1. NaPd2H (Fd-3m): PBEsol formation energy -0.14 eV/atom
2. NiAu4Cu (P4/mmm): r2SCAN formation energy 0.02 eV/atom
3. Mg3Be2CdTe6 (Cm, #8): PBEsol formation energy -0.55 eV/atom
4. BaSbH (R3m, #160): LDA formation energy -0.66 eV/atom
5. Sc3BC3 (P4/mmm, #123): HSE06 formation energy -0.66 eV/atom
6. CaAg2GeSi (I4mm, #107): OFR2 (remark: doubtful: it includes the strain energy of another functional's geometry) formation energy -0.31 eV/atom
7. W3GeSi2 (P4/mmm, #123): r2SCAN formation energy 0.31 eV/atom
8. K2TeBr4I2 (I4/m, #87): r2SCAN+rVV10 formation energy -1.27 eV/atom
9. Co5NiAl2 (I4/mmm): optB88-vdW (remark: doubtful: it includes the strain energy of another functional's geometry) formation energy -0.23 eV/atom
10. NbRuIrMo (Pmmm, #47): HSE06 formation energy -0.28 eV/atom
11. Ag4CaP2 (R-3m): PET-OMat-S (machine-learned potential) formation energy -0.26 eV/atom
12. TaV3Nb2Ru2 (Fmmm): HSE06 formation energy -0.31 eV/atom
13. CuGeAsS (R3m, #160): PBEsol formation energy -0.22 eV/atom
14. Ta3NbW2Ag2 (Pmm2, #25): OFR2 (remark: doubtful: it includes the strain energy of another functional's geometry) formation energy 0.19 eV/atom
15. SrLaAuIn (F-43m, #216): r2SCAN+SOC formation energy -0.65 eV/atom
16. TlSiP (R3m, #160): MACE-MPA-0 (machine-learned potential) formation energy 0.18 eV/atom
17. ZnCd3Te3Se (R3m, #160): LDA (remark: doubtful: it includes the strain energy of another functional's geometry) formation energy -0.38 eV/atom
18. ScRuGa (Cmcm, #63): optB88-vdW (remark: doubtful: it includes the strain energy of another functional's geometry) formation energy -0.56 eV/atom
19. PbAg2Se2 (P-3m1, #164): BLYP formation energy -0.29 eV/atom
20. HfPt2S6 (C2/m): optB88-vdW (remark: doubtful: it includes the strain energy of another functional's geometry) formation energy -0.88 eV/atom
21. ZrTa3Al2 (Fmm2, #42): r2SCAN+SOC formation energy -0.23 eV/atom
22. GaP (P-6m2, #187): r2SCAN formation energy 0.14 eV/atom [experimental value: GaP (F-43m): formation enthalpy -103 kJ/mol (from red phosphorus, at 298 K, by solution calorimetry in liquid tin)]
23. AlScCu2O2Te2 (P4mm): HSE06 formation energy -1.44 eV/atom
24. Ba2CoIr3Cu2 (Pm, #6): HSE06 formation energy -0.17 eV/atom
25. BaIr2Ni (R3m): WC (remark: doubtful: it includes the strain energy of another functional's geometry) formation energy -0.08 eV/atom
26. SnSi3 (R3m, #160): HSE06 formation energy 0.14 eV/atom
27. Pt2Te (P6_3/mmc, #194): r2SCAN formation energy -0.19 eV/atom
28. LiAgGeO3 (P2_12_12_1, #19): PBEsol formation energy -1.39 eV/atom
29. ZnHfN2 (I4_1/amd, #141): PBEsol formation energy -1.06 eV/atom
30. Ca2Ag (I4/mmm, #139): r2SCAN+D4 formation energy -0.14 eV/atom
31. Rh3AsP (I212121): PBEsol formation energy -0.59 eV/atom
32. GeSnSe2 (P4/mmm, #123): SCAN formation energy -0.22 eV/atom